Within rev-vdW-DF2, HfSSe [P-3m1] is found to have a calculated smallest valence-to-conduction band gap at the same k-point of 0.951 eV.
ferroelectric orthorhombic ZrO2 (at 8 GPa) was studied in PW91, where its calculated smallest valence-to-conduction band gap at the same k-point equals 4.006 eV. Measurements on ZrO2 (monoclinic, P21/c) at ambient pressure find a smallest direct gap of 5.3 eV (electron energy loss spectroscopy).